DFT results

| formula | space group | system | functional | remark | calculated electronic band gap [eV] | observed |
|---|---|---|---|---|---|---|
| Ti$_4$O$_5$ | I4/m, #87 | uniaxial [001] strain of +1% | DFT (PBEsol) | - | 0.00 | - |
| Co2AlSi | Fm-3m | no spin | HSEsol | - | 0.00 | - |
| Y2TaNbO8 | P2 | on the lattice of In2TaNbO8 | hybrid DFT (HSE06) | - | 5.33 | - |
| CaMgSn$_2$O$_6$ | Pmn2$_1$, #31 | constrained to the CaMgTi$_2$O$_6$ lattice | hybrid DFT (HSE06) | - | 4.94 | - |
| Co$_6$Ga$_2$Al | C2/m, #12 | - | HSEsol | - | 0.00 | - |
| Zn$_3$In$_2$Se$_6$ | R3, #146 | - | hybrid DFT (HSE06) | - | 1.91 | - |
| Ca2ZnO3 | P-3m1 | - | DD-PBE0 | - | 5.35 | - |
| LaBiO4 | C2/c | +0.5% uniaxial strain along [010] | DFT (r2SCAN) | - | 1.39 | - |
| Co$_3$Ni$_3$Sn$_2$ | R3m, #160 | - | BEEF-vdW | - | 0.00 | - |
| monoclinic WVS4 | Cm | fixed WMoS4 cell | DFT (LDA) | - | 0.00 | - |
| ordered Ga$_{0.5}$In$_{0.5}$P$_{0.75}$As$_{0.25}$ | Cmm2, #35 | Cmm2 ordering | vdW-DF3-opt2 | - | 0.42 | - |
| Sb$_2$Se$_2$Te | R-3m, #166 | uniaxial [0001] strain of -1% | B3LYP+SOC | - | 0.91 | - |
| RuNiCu | Imm2, #44 | uniaxial [010] strain of +2.4% | optB88-vdW | - | 0.00 | - |
| BaAgPSe$_4$ | I-4, #82 | - | DFT (r2SCAN) | doubtful: it relaxed to a cell whose proportions differ from the given one's by over 8% | 1.91 | - |
| Au$_2$AgSn$_4$ | R-3m, #166 | - | HSE03+SOC | - | 0.00 | - |
| Zn$_2$LaBiO$_6$ | R-3, #148 | +5.4% shear deformation between [11-20] and [1-100] | evGW@r2SCAN | - | 4.41 | - |
| C$_6$H$_5$NO$_3$ | P2$_1$/m, #11 | P = 4 GPa | CAM-B3LYP | - | 6.36 | - |
| C9H8BrNS | P-1 | - | rVV10 | - | 1.83 | - |
| TaZnGa$_2$ | P4/mmm, #123 | constrained to the TaZnAl$_2$ lattice | optB88-vdW | - | 0.00 | - |
| TiVGe$_4$ | F222, #22 | ε$_{biax}$ = +1.6% in the (001) plane | DFT (r2SCAN) | - | 0.00 | - |
| In$_6$AsP$_5$ | P31m, #157 | +4.5% shear deformation between [11-20] and [1-100] | hybrid DFT (HSE06) | - | 1.14 | - |
| Ba$_4$Pd$_4$Li$_3$CuZn$_4$ | R3m, #160 | - | hybrid DFT (HSE06) | - | 0.00 | - |
| ordered Ca$_{0.5}$Sr$_{0.5}$ZnSn | P-3m1, #164 | constrained to the BaSrZn$_2$Sn$_2$ lattice | DFT (PBEsol) | - | 0.00 | - |
| ordered Zr$_{0.5}$Ti$_{2.5}$GaO | Amm2, #38 | - | HISS | - | 0.00 | - |
| ZnCuAg$_3$ | Cm, #8 | - | HSEsol | - | 0.00 | - |
| Sr$_3$In$_3$Ge$_2$TaO$_{14}$ | P321, #150 | - | DFT (r2SCAN) | - | 3.42 | - |
| TaPCl | Cm, #8 | - | r2SCAN+D3(BJ) | - | 0.00 | - |
| InPSTe$_2$ | Imm2, #44 | P = 1 GPa | hybrid DFT (HSE06) | - | 0.00 | - |
| AgGaS2 | P3m1 | +3% uniaxial strain along [11-20] | DFT (PBEsol) | - | 0.53 | unstrained AgGaS2 (I-42d): band gap 2.64 eV (optical absorption edge) |
| ordered Mg$_{0.4}$Hg$_{0.6}$S$_{0.2}$Se$_{0.8}$ | R3m, #160 | - | GW (G₀W₀@r2SCAN) | - | 0.54 | - |
| ScB6As7 | R3 | - | hybrid DFT (HSE06) | - | 1.76 | - |
| Li$_4$HfS$_4$ | I-42m, #121 | - | hybrid DFT (HSE06) | - | 4.20 | - |